Computed values

Calculations on a Fe-for-Ga substitution (Fe_Ga) in Au1 Ga2 Se4 (space group No. 111) (1/8 substitution) with r2SCAN+rVV10 yield a mean density of states in a window of roughly ±0.4 eV centred on EF of 0.360 states/eV per atom.

Calculations on the (112̄0) Al3 As2 In1 Sb2 surface (space group No. 156) (film thickness 8.5 Å) with DFT-PBEsol yield a calculated minimum direct band gap of 1.147 eV.

With DFT (r2SCAN), we obtain for Sn substituting for Al (site 2 of 3) in La2PtCu3Al4 (space group C222) (1 in 12) a ΔE_sub of -0.20 eV.

Calculations on the (0 1 0) As1 Sb3 Sc6 Se2 surface (space group No. 12) (film thickness 17.7 Å) with TASK yield a mean density of states in a window of roughly ±0.2 eV centred on EF of 0.367 states/eV per atom.

With r2SCAN+D3(BJ), we obtain for a neutral Rb self-interstitial (Rbᵢ) in Au1 C2 Rb1 (space group No. 123) (32 atoms/cell) a calculated largest eigenvalue gap in the neighborhood of the Fermi level of 2.111 eV and a calculated occupied-unoccupied gap of 0.000 eV.

Calculations on neutral antisite Pt on the Nb sublattice (Pt_Nb) in Nb1 Pt1 Ru2 (space group No. 123) (32 atoms/cell) with DFT (r2SCAN) yield a mean outward relaxation of the nearest neighbours around the defect of -0.014 Å and a largest host-atom relaxation distance of 0.042 Å.

With hybrid DFT (HSE06), we obtain for a (0001) thin film of Au3 Mn1 (t ≈ 9 Å, outermost Au atoms replaced with Cu) a work function Φ of 4.22 eV.

Calculations on La3 N3 Ni2 P2 (space group No. 139) with DFT (r2SCAN) yield a formation energy from the elements of -1.36 eV per atom.

Calculations on a neutral interstitial Cu atom (Cuᵢ) in Be1 Se2 Zn1 (space group No. 8) (32 atoms/cell) with DFT (r2SCAN) yield a calculated largest eigenvalue gap in the neighborhood of the Fermi level of 2.008 eV and a calculated occupied-unoccupied gap of 0.060 eV.

With DFT (LDA), we obtain for the (0 0 1) Pb2 S1 Te1 surface (space group No. 12) (film thickness 7.2 Å) an ionization potential of 4.28 eV.

With HSE06+D3(BJ), we obtain for a free-standing 2D crystal of Mo4 S4 Se6 W1 (space group No. 8) (2L) a calculated minimum direct band gap of 1.873 eV.

With DFT (r2SCAN), we obtain for a (110) film of Ir4Rh4Ni (about 11 Å thick (on the ordered crystal's own axes), with Pd for the outermost Ir) a work function Φ of 5.01 eV.

With hybrid DFT (HSE06), we obtain for the (1 0 0) Ge1 Mn1 Sr1 surface (space group No. 129) (film thickness 4.0 Å) a net magnetization of 1.45 μB/atom.

With DSH, we obtain for a Cd-for-Cu substitution (Cd_Cu) in 3R-ScCuO₂ (1/7 substitution) (remark: doubtful: a missing or small moment may come from starting with too little spin, or none) a calculated largest eigenvalue gap in the neighborhood of the Fermi level of 2.118 eV, a total magnetization of the cell of 0.000 μB and a largest atomic spin magnetic moment of 0.000 μB. Experiment gives undoped ScCuO2 (3-layer polytype, R-3m) an optical gap of 3.88 eV (powder, UV-vis absorption spectra).

With hybrid DFT (HSE06), we obtain for As1 Cu1 O2 (space group No. 5) a calculated electronic band gap of 3.27 eV.

Calculations on the (001) surface of PtSbAs (space group P213) (6.2 Å film) with revTPSS yield an ionization potential of 4.85 eV.

Calculations on neutral antisite Ti on the Ir sublattice (Ti_Ir) in Ir1 P1 Ti1 (space group No. 62) (24 atoms/cell) with PBEsol+U yield a mean density of states in a window of roughly ±0.4 eV centred on EF of 0.486 states/eV per atom.

With DFT-PBEsol, we obtain for In2 Ni1 Pd1 (space group No. 225) (remark: without LO-TO splitting) a top zone-centre optical mode of 160 1/cm.

Calculations on Ga2 In6 S1 Se1 Te6 (space group No. 1) with PET-MAD-S 1.6 (machine-learned potential) yield a G_Hill of 17.03 GPa, a Young's modulus (Voigt–Reuss–Hill average) of 44.44 GPa, a maximum zone-centre vibrational frequency of the computational cell of 159.3 1/cm, an In₃GaTe₃Se–In₃GaTe₃S mixing energy (Cm endmembers as reference) of 0.034 meV/atom, a Poisson's ratio (Hill) of 0.305 and a longitudinal sound speed in the polycrystalline material of 3.078 km/s.

Calculations on Fe2 Li1 N3 Sr2 (space group No. 15) with PBEsol+DMFT yield a largest persistent d-electron local moment in the paramagnet of 2.788 μB and a max. d-shell μ_inst of 3.014 μB.

With hybrid DFT (HSE06), we obtain for N4 O1 Ti8 (space group No. 115) a mean density of states in a window of roughly ±0.4 eV centred on EF of 0.422 states/eV per atom.

With DFT (r2SCAN), we obtain for Ge1 Na2 O4 Zn1 (space group No. 7) a unit-cell parameter a of 5.320 Å, a unit-cell edge length b of 5.578 Å and a unit-cell edge length c of 8.897 Å.

With PET-OMat-S (machine-learned potential), we obtain for the (0 0 1) Cr1 Hf2 N3 surface (space group No. 139) (film thickness 13.1 Å) a specific surface energy of 0.80 J m-2.

With hybrid DFT (HSE06), we obtain for the (1 1 0) Ag1 Pd1 Zn2 surface (space group No. 225) (film thickness 4.3 Å) a calculated electronic band gap of 0.00 eV.

With hybrid DFT (HSE06), we obtain for a neutral Ru vacancy in RuAgF6 (space group R-3) (32-atom cell) a calculated largest eigenvalue gap in the neighborhood of the Fermi level of 0.585 eV, a calculated occupied-unoccupied gap of 0.000 eV, a total magnetization of the cell of 8 μB and a largest atomic spin magnetic moment of 2.201 μB.

With DFT-PBEsol, we obtain for the (0 1 0) Bi2 Cs2 Pd1 surface (space group No. 63) (film thickness 15.1 Å) an EA of 2.08 eV.

Calculations on a Sb-for-Se substitution (Sb_Se) in Fr3 Se1 Te1 (space group No. 143) (1/6 substitution) with DFT-PBEsol yield a ΔE_sub of 1.67 eV.

With DFT (r2SCAN), we obtain for a Ga-for-Zn substitution (Ga_Zn) (site 2 of 5) in Ba2 Cu1 Zn7 (space group No. 115) (x_Ga = 7.14%) a mean density of states in a window of roughly ±0.4 eV centred on EF of 0.521 states/eV per atom.

Calculations on Ca2PtO4 (space group Pbam) with hybrid DFT (HSE06) yield a formation energy from the elements of -2.04 eV per atom.

Calculations on a La-for-Y substitution (La_Y) in Al1 Cu1 Mg3 Y3 Zn1 (space group No. 174) (1/9 substitution) with DFT-PBEsol yield a mean density of states in a window of roughly ±0.4 eV centred on EF of 0.773 states/eV per atom.

With DFT (LDA), we obtain for the (0 0 1) Al2 Co1 Ni2 surface (space group No. 139) (film thickness 21.5 Å) a mean density of states in a window of roughly ±0.2 eV centred on EF of 0.561 states/eV per atom.

With r2SCAN+D3(BJ), we obtain for Bi4 Cl4 S1 Se3 (space group No. 6) a conduction-band effective mass of 0.39 mₑ.